{"formula": "sillenite-type Bi12GeO20", "case": "structure from r2SCAN relaxation", "xc": "r2SCAN with spin-orbit coupling, by independent particles and with the shift to HSE06's gap", "ion-clamped dielectric constant": 5.63}
{"formula": "CsH2PO4", "sg": "P21/m", "xc": "r²SCAN", "theoretical bandgap energy [eV]": 5.97}
{"formula": "CsErZnTe3", "sg": "Cmcm", "xc": "vdW-DF-cx", "E_form [eV/atom]": -1.09}
{"formula": "pyrite-type MnSe2", "xc": "r2SCAN+rVV10", "E_form [eV/atom]": -0.64, "experimental value": "formation enthalpy = -40 kcal/mol"}
{"formula": "NbFeSb", "sg": "F-43m", "xc": "HSEsol", "bulk elastic modulus [GPa]": 204}
{"formula": "NbAu2", "sg": "P6/mmm", "xc": "vdW-DF3-opt2", "E_form [eV/atom]": -0.17}
{"formula": "AlB2-type TbB2", "xc": "vdW-DF-cx", "average volume per atom [Å^3/atom]": 12.1, "experimental value": "volume = 12.20 Å³/atom (diffraction)"}
{"formula": "α-SnO", "sg": "P4/nmm", "xc": "HSE06+D3", "theoretical bandgap energy [eV]": 0.00, "experimental value": "band gap = 0.7 eV (indirect, optical absorption)"}
{"formula": "dwornikite (NiSO4·H2O)", "xc": "optB88-vdW", "bulk elastic modulus [GPa]": 70, "experimental value": "bulk modulus = 60 GPa (monoclinic kieserite type (alpha), high-pressure crystallography)"}
{"formula": "K2ZnSn2Se6", "sg": "P4/ncc", "xc": "AM05", "E_form [eV/atom]": -0.71}
{"formula": "B20 MnSi", "xc": "vdW-DF-cx", "spin magnetic moment of Mn [Bohr magnetons]": 0.94, "experimental value": "ordered moment = 0.4 μB (B20, for Mn, approximate, low-temperature helical phase)"}
{"formula": "α-WCl6", "xc": "MACE-MPA-0 (a learned potential that was trained on PBE), at its own relaxed structure and not DFT's", "average volume per atom [Å^3/atom]": 31.2, "experimental value": "volume = 25.50 Å³/atom (diffraction)"}
{"formula": "ThMn12-type TiBe12", "xc": "GGA-PBE", "net spin moment [μ_B/atom]": 0.00}
{"formula": "SrMg3SiN4", "sg": "I41/a", "xc": "r²SCAN", "cohesive energy [eV/atom]": 4.60}
{"formula": "FeB-type MnB", "sg": "Pnma", "xc": "optB86b-vdW", "lattice parameter along the a axis [angstrom]": 5.421, "unit-cell edge length b [angstrom]": 2.973, "lattice parameter c [angstrom]": 4.098, "experimental value": "a = 5.56, b = 2.977, c = 4.145 Å (diffraction, on the paper's own axes)"}
{"formula": "β-PbO2", "sg": "P42/mnm", "case": "structure from r2SCAN relaxation", "xc": "RPA", "E_form [eV/atom]": -0.94, "experimental value": "formation enthalpy = -66.12 kcal/mol (β, 298 K)"}
{"formula": "CsAg5Te3", "sg": "P42/mnm", "case": "lattice parameters and atomic positions from r2SCAN+rVV10", "xc": "DD-RSH-CAM", "theoretical minimum direct band gap [eV]": 0.68}
{"formula": "rutile-type MgH2", "xc": "PBE0", "average volume per atom [Å^3/atom]": 10.1, "experimental value": "volume = 10.27 Å³/atom (diffraction)"}
{"formula": "CsBa2SnS4Cl", "sg": "P21/c", "xc": "r2SCAN+rVV10", "cohesive energy [eV/atom]": 4.35}
{"formula": "kagome Fe3Sn2", "xc": "HSE", "lattice parameter along the a axis [angstrom]": 5.400, "lattice parameter c [angstrom]": 20.631, "experimental value": "a = 5.344, c = 19.845 Å (rhombohedral)"}
{"formula": "Ca4PrO(BO3)3", "sg": "Cm", "xc": "r²SCAN", "remark": "of the electrons alone, at long wavelengths", "refractive index": 1.75, "Δn": 0.0325}
{"formula": "chalcopyrite LiInTe2", "sg": "I-42d", "case": "lattice parameters and atomic positions from r2SCAN+rVV10", "xc": "HSE", "theoretical bandgap energy [eV]": 2.28, "experimental value": "band gap = 1.5 eV (tetragonal, direct)"}
{"formula": "BaMn2Sb2", "sg": "I4/mmm", "xc": "PBE+U", "remark": "in its own antiferromagnetic order", "net spin moment [μ_B/atom]": 0.00}
{"formula": "rock-salt YbSe", "sg": "Fm-3m", "xc": "LDA", "lattice parameter along the a axis [angstrom]": 5.650, "experimental value": "a = 5.934 Å"}
{"formula": "scheelite HfGeO4", "xc": "BLYP", "elastic stiffness constant C33 [GPa]": 262, "elastic stiffness constant C44 [GPa]": 65.4, "elastic stiffness constant C66 [GPa]": 105}
{"formula": "Os", "sg": "P63/mmc", "xc": "revPBE+D3", "average volume per atom [Å^3/atom]": 13.9, "experimental value": "volume = 13.98 Å³/atom (diffraction)"}
{"formula": "CsBi4Te6", "sg": "C2/m", "case": "lattice parameters and atomic positions from r2SCAN+rVV10", "xc": "mTASK", "theoretical minimum direct band gap [eV]": 0.92, "experimental value": "band gap = 0.1 eV (approximate value)"}
{"formula": "rhombohedral CsGeI3", "xc": "vdW-DF3-opt2", "E_form [eV/atom]": -0.86}
{"formula": "cubic double perovskite Ba2ZnWO6", "xc": "r²SCAN", "ε(0)": 32.0, "experimental value": "static permittivity = 28.1 (ceramic, at 8 GHz, sintered at 1340 C)"}
{"formula": "KCu3S2", "sg": "C2/m", "xc": "r2SCAN+D3", "theoretical bandgap energy [eV]": 0.82, "experimental value": "band gap = 1.46 eV (powder, UV-vis absorption)"}
{"formula": "ZnMn2O4", "sg": "I41/amd", "xc": "BLYP", "remark": "without LO-TO splitting", "highest Γ-point phonon frequency [cm-1]": 626, "experimental value": "highest zone-centre phonon = 679 cm⁻¹ (tetragonal spinel, ceramic, 300 K, micro-Raman scattering)"}
{"formula": "Ba2V4Te3O18", "sg": "C2/c", "xc": "r2SCANh", "average volume per atom [Å^3/atom]": 15.2, "experimental value": "volume = 15.09 Å³/atom (293 K, diffraction)"}